{"formula": "orthorhombic CsAgCdS2 (cesium silver cadmium sulfide)", "sg": "Cmme, orthorhombic", "xc": "r2SCAN+rVV10", "mean atomic volume [Å3/atom]": 27.6}
{"formula": "LuCuCd2Se4", "sg": "P3m1", "case": "temperature: 300, bands: hse06, carriers: electrons, doping: 19", "xc": "r2SCAN's bands fitted to HSE06's (with spin-orbit coupling)", "band gap used in the calculation (HSE06 with spin-orbit coupling) [eV]": 1.50}
{"formula": "2H-AgCoO2", "xc": "r2SCAN+U", "crystal density [g/cm^3]": 7.57, "E_hull (compound itself excluded from the hull) [meV/atom]": -85}
{"formula": "monoclinic VO(PO4)", "sg": "C2/m, monoclinic", "xc": "r2SCAN+rVV10", "mean atomic volume [Å3/atom]": 12.2, "experiment": "VO(PO4) (Pnma): volume 11.87 Å³/atom (diffraction)"}
{"formula": "D023 Cu3Zn", "sg": "I4/mmm", "xc": "r²SCAN", "crystal density [g/cm^3]": 8.92, "E_hull (compound itself excluded from the hull) [meV/atom]": -23, "energy of cohesion [eV/atom]": 3.37, "D(E_F) [per eV per atom]": 0.24}
{"formula": "tetragonal KTlCl4 (potassium thallium chloride)", "sg": "I41/a, tetragonal", "xc": "a fit to the RPA's screening (on r2SCAN's bands)", "inverse screening length [Å⁻¹]": 1.23}
{"formula": "tetragonal ZnAuPS4", "sg": "I-4, tetragonal", "xc": "r²SCAN", "computed min. direct gap [eV]": 2.45}
{"formula": "orthorhombic Ir-Be compound IrBe3", "sg": "Immm, orthorhombic", "xc": "r²SCAN", "formation energy from the elements [eV/atom]": -0.52}
{"formula": "tetragonal MgBe2Si2 (magnesium beryllium silicide)", "sg": "I4/mmm, tetragonal", "xc": "r²SCAN", "crystal density [g/cm^3]": 2.34, "E_hull (compound itself excluded from the hull) [meV/atom]": 160, "energy of cohesion [eV/atom]": 3.63, "D(E_F) [per eV per atom]": 0.16}
{"formula": "tetragonal Sr-Mg-Pt compound SrMg2Pt2", "sg": "I4/mmm, tetragonal", "xc": "r²SCAN", "formation energy from the elements [eV/atom]": -0.85}
{"formula": "rhombohedral BaGe(BO3)2", "sg": "R-3, rhombohedral", "case": "compare: mixture", "xc": "RPBE", "V_RPBE [Å3/atom]": 12.49, "formation energy computed using the RPBE functional [eV/atom]": -2.200}
{"formula": "orthorhombic Ag2Te (silver telluride)", "sg": "Cmcm, orthorhombic", "xc": "HSE", "magnetic moment [μ_B/atom]": 0.00}
{"formula": "L12 LaSn3", "sg": "Pm-3m", "xc": "r2SCAN+rVV10", "mean atomic volume [Å3/atom]": 27.2, "experiment": "volume 27.17 Å³/atom (diffraction)"}
{"formula": "tetragonal Na2LiNbS4 (sodium lithium niobium sulfide)", "sg": "I-4, tetragonal", "xc": "DD-r2SCANH with spin-orbit coupling", "E_g^dir − E_g (DD-r2SCANH) [eV]": 0.28}
{"formula": "tetragonal CaYb2Ga2H2 (calcium ytterbium gallium hydride)", "sg": "I4/mmm, tetragonal", "xc": "r²SCAN", "E_hull (compound itself excluded from the hull) [meV/atom]": 15, "D(E_F) [per eV per atom]": 0.64}
{"formula": "triclinic ordered GaPSe0.75S3.25", "sg": "P1, triclinic", "xc": "r2SCAN+rVV10", "electron band mass [m_e]": 1.13}
{"formula": "tetragonal TlGaTe2 (thallium gallium telluride)", "sg": "I4/mcm, tetragonal", "xc": "r2SCAN+rVV10", "static relative permittivity": 31.4}
{"formula": "hexagonal Sc2ZrTe3 (scandium zirconium telluride)", "sg": "P63/mmc, hexagonal", "xc": "r²SCAN", "magnetic moment [μ_B/atom]": 0.00}
{"formula": "YInS2", "sg": "R-3m", "xc": "r²SCAN", "conduction-band density of states effective mass [m_e]": 2.24, "lightest principal electron mass [m_e]": 0.73, "electron effective mass in the heaviest direction [m_e]": 1.16, "energy of the next band above the CBM at the same k-point, relative to the CBM [eV]": 0.23, "valence-band DOS effective mass [m_e]": 0.38, "hole effective mass in the lightest direction [m_e]": 0.18}
{"formula": "hexagonal La-Re-Os compound La2ReOs3", "sg": "P63/mmc, hexagonal", "xc": "r²SCAN", "magnetic moment [μ_B/atom]": 0.00}
{"formula": "AuCl", "sg": "I41/amd", "xc": "optB86b-vdW", "formation energy from the elements [eV/atom]": -0.28, "experiment": "formation enthalpy -35 kJ/mol, or -0.18 eV/atom (298 K, thermochemical tables)"}
{"formula": "hexagonal Y2Co2I (yttrium cobalt iodide)", "sg": "P63/mmc, hexagonal", "xc": "r2SCAN+rVV10", "mean atomic volume [Å3/atom]": 23.3}
{"formula": "LaAuSi", "sg": "I41md", "xc": "r²SCAN", "computed energy band gap [eV]": 0.00}
{"formula": "Li6Zr4S11", "sg": "C2/m", "xc": "r²SCAN", "ε_∞": 6.91, "wavenumber of the lowest optical phonon at the Γ point [cm⁻¹]": 39, "highest optical phonon frequency for q → 0 including the nonanalytic term [cm⁻¹]": 426, "mean wavenumber of the polar vibrational modes [cm⁻¹]": 136}
{"formula": "K4Ba2Bi2O", "sg": "I4/mmm", "xc": "r2SCAN+rVV10", "wavenumber of the lowest optical phonon at the Γ point [cm⁻¹]": 39, "highest optical phonon frequency for q → 0 including the nonanalytic term [cm⁻¹]": 319, "mean wavenumber of the polar vibrational modes [cm⁻¹]": 43}
{"formula": "CaSn3", "sg": "Pm-3m", "xc": "GGA-PBE", "crystal density [g/cm^3]": 6.04, "E_hull (compound itself excluded from the hull) [meV/atom]": -36, "energy of cohesion [eV/atom]": 3.25, "D(E_F) [per eV per atom]": 0.25, "experiment": "density 5.989 g/cm³ (298 K)"}
{"formula": "orthorhombic Ca-Rh-In compound CaRhIn2", "sg": "Cmcm, orthorhombic", "xc": "r²SCAN", "mean atomic volume [Å3/atom]": 22.2}
{"formula": "V6RhSi", "sg": "Pm-3", "xc": "r²SCAN", "crystal density [g/cm^3]": 6.93, "E_hull (compound itself excluded from the hull) [meV/atom]": 23, "energy of cohesion [eV/atom]": 5.18, "D(E_F) [per eV per atom]": 1.14}
{"formula": "monoclinic Tl4Sn2SiO3(PO4)2", "sg": "P21, monoclinic", "xc": "r2SCAN+rVV10", "crystal density [g/cm^3]": 6.17, "energy of cohesion [eV/atom]": 4.89}
{"formula": "Pt3Ge", "sg": "I4/mcm", "xc": "r²SCAN", "magnetic moment [μ_B/atom]": 0.00}
{"formula": "cubic Cu3O4 (copper oxide)", "sg": "Pm-3n, cubic", "xc": "r2SCAN+rVV10", "mean atomic volume [Å3/atom]": 10.2}
{"formula": "orthorhombic K2CuSb (potassium copper antimonide)", "sg": "Cmcm, orthorhombic", "xc": "DD-r2SCANH with spin-orbit coupling", "computed energy band gap [eV]": 2.12}